First-principles data

| compound | space group | case | theory | remark | highest-frequency Γ mode without LO–TO splitting [cm-1] | observed |
|---|---|---|---|---|---|---|
| CsRbAgSb | Ama2 | under biaxial strain of -1.5% in the (001) plane | GGA-PBEsol | without LO-TO splitting | 198 | - |
| B3 zinc oxide | - | applied [001]–[110] shear of +2.25% | GGA-PBEsol | without LO-TO splitting | 386 | unstrained ZnO (P63mc): highest zone-centre phonon 551.7 cm⁻¹ (single crystal, 10 K, inelastic neutron scattering) |
| RbMgInCl₆ | P312 | - | r²SCAN | without LO-TO splitting | 301 | - |
| Ca₂ZrTiO₆ | C2/m | - | GGA-PBEsol | without LO-TO splitting | 796 | - |
| Hg₃ZnSe₄ | R3m | under biaxial strain of -1% in the (112̄0) plane | Stillinger-Weber (force field) | without LO-TO splitting | 316 | - |
| Mg3Zn2Se5 | C2/m | - | r²SCAN | without LO-TO splitting | 269 | - |
| tantalum tetratelluride | P4/mcc | ε_[001] = -0.8%, uniaxial | r²SCAN | without LO-TO splitting | 178 | - |
| LaCuS₂ | P3m1 | applied [0001]–[11̄00] shear of +1.5% | MACE-MPA-0 (machine-learned potential) | without LO-TO splitting | 311 | - |
| Sc2In2Al3N7 | R3m | - | GGA-PBEsol | without LO-TO splitting | 709 | - |
| TaAl | P2₁/m | - | GGA-PBEsol | without LO-TO splitting | 349 | - |
| KLaIn₂Br₆ | R3 | - | PET-OMat-S (machine-learned potential) | without LO-TO splitting | 147 | - |
| Cd₄S₃Te | P3m1 | - | r²SCAN | without LO-TO splitting | 290 | - |
| LiIrS₂ | P3̄m1 | - | GGA-PBEsol | without LO-TO splitting | 354 | - |
| Cr3N2 | R-3m | - | MACE-MPA-0 (machine-learned potential) | without LO-TO splitting | 459 | - |
| Pd₃Zn | Pm3̄m | under biaxial strain of +0.75% in the (001) plane | HSE12 | without LO-TO splitting | 223 | - |
| NaCdAsO₄ | I4̄ | same cell size and shape as NaZnAsO₄ | r2SCAN+D4 | without LO-TO splitting | 820 | - |
| Sn2ZnO3 | P21/m | - | SevenNet-l3i5 (machine-learned potential) | without LO-TO splitting | 486 | - |
| Cu2InGaS4 | I-4 | - | HSE | without LO-TO splitting | 343 | - |
| Mg₅STe₄ | R3m | - | PET-OMat-S (machine-learned potential) | without LO-TO splitting | 353 | - |
| α-KHF2 | I4/mcm | - | r2SCAN+D3(BJ) | without LO-TO splitting | 1381 | highest zone-centre phonon 1450 cm⁻¹ (infrared absorption between 90 and 293 K) |
| Ga2TeS | P63mc | at 4 GPa | DFT-LDA | without LO-TO splitting | 341 | - |
| Nb₂PbC | P6₃/mmc | - | PET-OMat-S (machine-learned potential) | without LO-TO splitting | 596 | - |
| Hf₂RuCu | Fm3̄m | ε_[110] = +1.6%, uniaxial | HSE | without LO-TO splitting | 164 | - |
| Mg₅S₃Se₂ | Cm | - | GGA-PBEsol | without LO-TO splitting | 359 | - |
| Hf3ZrNb2N6 | P-6m2 | - | MACE-MPA-0 (machine-learned potential) | without LO-TO splitting | 613 | - |
| TiS | P63/mmc | - | MACE-MPA-0 (machine-learned potential) | without LO-TO splitting | 340 | - |
| Ag₂MgGeSeTe₃ | Cm | - | r²SCAN | without LO-TO splitting | 260 | - |
| Ag₂SiS₃ | Cc | at p = 8 GPa | r²SCAN | without LO-TO splitting | 618 | - |
| BaCaNi | P2₁/m | +2% strain along [100], no Poisson relaxation | GGA-PBEsol | without LO-TO splitting | 178 | - |
| calcium indate | Cmcm | (100) biaxial strain, ε∥ = +1.5%, ε⊥ = 0 | HSE | without LO-TO splitting | 608 | - |
| Nb2V3Al | R-3m | -1.2% biaxial strain in the (11-20) plane | GGA-PBEsol | without LO-TO splitting | 473 | - |
| Cd₂Hg₂Se₃Te | R3m | - | GGA-PBEsol | without LO-TO splitting | 188 | - |